DFT results

crystal & space group & system & functional & remark & calculated bandgap [eV] & experiment \\
\hline
Cu$_{6}$La$_{2}$Sr (10$\bar{1}$0) surface & P6/mmm, hexagonal & d$_{slab}$ = 19.1 Å & HSEsol & - & 0.00 & - \\
ordered In$_{0.2}$Ga$_{0.8}$Sb & Imm2, orthorhombic & - & r2SCAN & - & 0.21 & - \\
Cs5CuSb2 & R-3m & (11-20) surface, 9.5 Å film & r2SCAN & - & 0.36 & - \\
In$_{2}$N$_{3}$Sc (11$\bar{2}$0) surface & P3m1, trigonal & d$_{slab}$ = 3.5 Å & PBEsol & - & 1.38 & - \\
PdNi5 & P-62m & - & HSE12s & - & 0.00 & - \\
Pd4CuIn & C2/m & (110) surface, 10.4 Å film & r2SCAN+rVV10 & - & 0.00 & - \\
Ba$_{2}$HfOS$_{3}$ (010) surface & Immm, orthorhombic & d$_{slab}$ = 5.0 Å & HSE06 & - & 3.63 & - \\
CVZr$_{2}$ & P6$_{3}$/mmc, hexagonal & - & r2SCAN & - & 0.00 & - \\
ordered Cd$_{0.25}$Zn$_{0.75}$Te (11$\bar{2}$0) surface & R3m, rhombohedral & d$_{slab}$ = 10.9 Å & HISS & - & 2.72 & - \\
Ca$_{5}$Pb$_{3}$ (10$\bar{1}$1) surface & P6$_{3}$/mcm, hexagonal & d$_{slab}$ = 13.0 Å & HSE12s & - & 0.00 & - \\
CaYCuTe3 & P21/m & - & PBEsol & - & 0.26 & - \\
ordered LaNiGe$_{0.5}$Si$_{0.5}$ (11$\bar{2}$0) surface & P$\bar{6}$m2, hexagonal & d$_{slab}$ = 4.1 Å & HSE06 & - & 0.00 & - \\
AuGa$_{3}$Rh (110) surface & C2/m, monoclinic & d$_{slab}$ = 4.4 Å & HSE06 & - & 0.00 & - \\
SnZr$_{8}$ (110) surface & I4/mmm, tetragonal & d$_{slab}$ = 13.6 Å & HISS & - & 0.00 & - \\
Ti4Fe2As3 & Amm2 & - & r2SCAN+rVV10 & - & 0.00 & - \\
La$_{2}$Mg$_{2}$NSb$_{2}$ (100) surface & I4/mmm, tetragonal & d$_{slab}$ = 9.1 Å & r2SCAN+SOC & doubtful: the gap is so narrow that the bands may be crossed or inverted & 0.08 & - \\
Y2BiCu3O6 & C2/m & - & PBEsol & - & 2.30 & - \\
Ba$_{2}$GePd & R3m, rhombohedral & - & HISS & - & 0.00 & - \\
GeHfO$_{3}$ (11$\bar{2}$0) surface & R3m, rhombohedral & d$_{slab}$ = 5.8 Å & HSE06 & - & 4.48 & - \\
NiPd$_{5}$ (101) surface & P4/mmm, tetragonal & d$_{slab}$ = 7.9 Å & HSE06 & - & 0.00 & - \\
Cu$_{3}$Pd$_{3}$Pt (10$\bar{1}$1) surface & R$\bar{3}$, rhombohedral & d$_{slab}$ = 11.0 Å & HSE06 & - & 0.00 & - \\
Au$_{2}$InSb (11$\bar{2}$0) surface & P$\bar{6}$m2, hexagonal & d$_{slab}$ = 6.5 Å & HSE06 & - & 0.00 & - \\
Hf3PtAl3Ge2 & P-62m & (10-10) surface, 5.9 Å film & PBEsol & - & 0.00 & - \\
ordered CuIn$_{0.5}$Al$_{0.5}$Te$_{2}$ & I$\bar{4}$2m, tetragonal & - & PBEsol & - & 0.30 & - \\
orthorhombic LaScO3 & Pnma & - & r2SCAN & - & 4.56 & band gap 6.0 eV (onset of optical conductivity) \\
BaGeIrSn & P4/nmm, tetragonal & - & LDA & - & 0.00 & - \\
HfPdCu & I4mm & (100) surface, 8.4 Å film & HSE06 & - & 0.00 & - \\
CaH$_{2}$ & Fm$\bar{3}$m, cubic & - & r2SCAN0 & - & 2.03 & - \\
CoPt$_{2}$ (110) surface & I4/mmm, tetragonal & d$_{slab}$ = 7.6 Å & HSE03 & - & 0.00 & - \\
Al$_{4}$CuIr$_{2}$ (10$\bar{1}$1) surface & R$\bar{3}$m, rhombohedral & d$_{slab}$ = 10.8 Å & HSE06 & - & 0.00 & - \\
ordered Sr$_{0.5}$Ca$_{0.5}$S$_{2}$ & P4/nbm, tetragonal & - & revPBE0 & - & 3.05 & - \\
antifluorite GeMg$_{2}$ & Fm$\bar{3}$m, cubic & - & PBEsol & doubtful: the gap is so narrow that the bands may be crossed or inverted & 0.07 & band gap 0.54 eV (antifluorite, 298 K) \\